Calculated properties

| Crystal | Symmetry | Theory | Energy of formation [eV/atom] | measured |
|---|---|---|---|---|
| ceria (CeO2) | Fm-3m | revPBE | -3.3 | formation enthalpy -1088.7 kJ/mol (cerianite, 298.15 K) |
| AgTlCs2Br6 | Fm-3m | vdW-DF3-opt2 | -1.1 | - |
| franklinite (Fe2ZnO4) | - | r2SCAN meta-GGA | -1.7 | formation enthalpy -1172 kJ/mol (298 K, Barin's thermochemical tables) |
| α-SbO2 | - | r2SCAN+rVV10, corrected for spin-orbit coupling | -1.6 | formation enthalpy -214 kcal/mol for Sb2O4, or -1.55 eV/atom (orthorhombic, 298 K) |
| Re2C | P63/mmc | MS2 | 0.0 | - |
| Sn3Sc5 | P6_3/mcm | BEEF-vdW, with its ensemble's spread | -0.6 | - |
| B1 AgF | - | revPBE+D3 | -0.8 | formation enthalpy -204.6 kJ/mol, or -1.06 eV/atom (rock salt (B1), 298.15 K) |
| Cr5Si3 | I4/mcm | revPBE+D3 | -0.5 | formation enthalpy -270 kJ/mol |
| monoclinic VLaO4 | - | RPBE | -2.9 | - |
| Co3LuB2 | P6/mmm | vdW-DF2 | -0.4 | - |
| InBiBa2S5 | Cmc2_1 | revPBE | -1.2 | - |
| Bi2Rb | Fd-3m | rVV10 | -0.4 | - |
| Gd4GaSbS9 | Aea2 | r2SCANh | -1.8 | - |
| cubic Laves phase Ir2Nd | - | PET-OMat (a learned potential that was trained on PBE), at its own relaxed structure and not DFT's | -0.7 | formation enthalpy -202.8 kJ/mol, or -0.7006 eV/atom (powder, direct synthesis calorimetry) |
| rhombohedral TiF3 | - | r2SCAN-L | -3.5 | formation enthalpy -343.1 kcal/mol (298 K) |
| FeB-type YPt | Pnma | vdW-DF-cx | -1.3 | formation enthalpy -208 kJ/mol (powder, direct synthesis calorimetry at 1473 K) |
| Cu4YBa2O8 | Cmmm | DFT-LDA | -2.0 | - |
| ottemannite Sn2S3 | - | vdW-DF3-opt2 | -0.5 | formation enthalpy -263.6 kJ/mol (orthorhombic, 298 K) |
| AgTaO3 | R3c | DFT-LDA | -2.2 | - |
| SnBaS2 | P2_1/c | DFT (PBE) | -1.3 | - |
| delafossite FeCuO2 | - | RPBE | -0.8 | formation enthalpy -122.5 kcal/mol (298 K) |
| Ir2EuSi2 | I4/mmm | B3LYP | -1.0 | - |
| paramelaconite (Cu4O3) | - | optB86b-vdW | -0.6 | - |
| alpha-Sb2Te3 | - | AM05 | -0.1 | formation enthalpy -56.5 kJ/mol, or -0.117 eV/atom (rhombohedral, 298 K) |
| Lu5Ge3 | P6_3/mcm | DFT (PBE) | -0.8 | formation enthalpy -744.8 kJ/mol (298.15 K) |
| CsCl-type AuTm | - | PET-OMat (a learned potential that was trained on PBE), at its own relaxed structure and not DFT's | -0.9 | - |
| gamma-TiAl | P4/mmm | rev-vdW-DF2 | -0.4 | formation enthalpy -72.7 kJ/mol |
| In2Na2SiS6 | Cc | vdW-DF3-opt2 | -0.9 | - |
| Nb2SnC MAX phase | P63/mmc | BEEF-vdW | -0.4 | - |
| ZnMn2As2 | P-3m1 | optB86b-vdW | 0.0 | - |
| Cs2ZnSn3Se8 | P212121 | r2SCAN meta-GGA | -0.8 | - |
| Ni3TeO6 | R3 | r2SCANh | -1.4 | formation enthalpy -1265 kJ/mol, or -1.311 eV/atom (powder, 298 K, transpiration vapour pressure) |